- diplatinum silicide (Pt$_2$Si) in P31m, Co$_{\mathrm{Pt}}$ defect (4-fold site), 1-in-18 replacement: optB88-vdW average DOS within approximately ±0.4 eV of the Fermi level 0.317 states/eV per atom
- PtCaGe (001) surface in P2$_1$/c, d$_{slab}$ = 13.9 Å: r²SCAN+SOC computed VBM–CBM gap 0.00 eV
- Ba3SrCu4O6 in P1: PBEsol ΔE$_f$ -1.73 eV/atom
- SbTe in P-3m1, Li substituting for Sb (site 2 of 3), 1 in 24: BEEF-vdW (remark: doubtful: it includes the strain energy of another functional's geometry) energy of substitution -1.00 eV
- monoclinic niobium(IV) telluride, Cd$_{\mathrm{Nb}}$ defect (site 2 of 2), 1-in-9 replacement: HSE06 average DOS within approximately ±0.4 eV of the Fermi level 0.357 states/eV per atom
- CuNiSb$_2$ in P$\bar{3}$m1: PBEsol volume per atom 17.9 A^3/atom [observed: volume 18.26 Å³/atom (diffraction)]
- BiYLaTe in R3m, V$_{\mathrm{Y}}$ (q = 0) defect, relative to the pure elements, supercell of 52 atoms: PBEsol E$_f$ 2.13 eV
- ordered Cd$_{0.5}$Hg$_{0.5}$Te in P3$_1$21, Sb$_{\mathrm{Hg}}$ defect, 1-in-9 replacement: HSE06 computed largest eigenvalue gap in the neighborhood of the Fermi level 1.193 eV, computed E$_{LUMO}$ − E$_{HOMO}$ 0.000 eV
- VKCl$_6$ in Imm2: PBEsol unit cell dimension a 6.769 Å, b-axis lattice constant 6.791 Å, unit-cell parameter c 9.556 Å, D$_{calc}$ 2.289 g/cm³, average nearest-neighbor distance ⟨d$_{NN}$⟩ 2.395 Å, mean bond length at the K site for 12-fold coordination 3.389 Å
- AgZrHf (100) surface in P4/nmm, d$_{slab}$ = 6.2 Å: HSE12 (remark: doubtful: it includes the strain energy of another functional's geometry) surface energy per unit area 1.74 J/m^2
- AlCuMg$_2$ in P4mm, Zn$_{\mathrm{Mg}}$ defect (next to 1 Al, 4 Cu and 8 Mg), 1-in-16 replacement: HSE06 (remark: doubtful: it includes the strain energy of another functional's geometry) energy of substitution 0.04 eV
- Ga$_3$FeSc$_4$ (110) surface in P4/mmm, d$_{slab}$ = 4.5 Å: r²SCAN average nearest-neighbor distance ⟨d$_{NN}$⟩ 2.598 Å, geometric slab thickness excluding atomic radii 2.756 Å, min. internuclear distance 2.256 Å
- PdSr$_2$Ge$_2$ (010) surface in C2/m, d$_{slab}$ = 6.6 Å: PBEsol surface energy per unit area 0.93 J/m^2
- Fe2CoPt in I-4m2, (100) surface, 5.4 Å film: HSE06 (remark: doubtful: the cells may be in different spin or electronic states, so their differences needn't come from the stated change) magnetic moment per atom 2.26 μB/atom
- Al$_2$ZnCu$_4$Ti in P4/mmm, Ga$_{\mathrm{Zn}}$ defect, 1-in-4 replacement: PET-OMat-S (machine-learned potential) energy of substitution 0.12 eV
- PdLa in Pnma, Au$_{\mathrm{Pd}}$ defect, 1-in-16 replacement: HSE06 average DOS within approximately ±0.4 eV of the Fermi level 0.602 states/eV per atom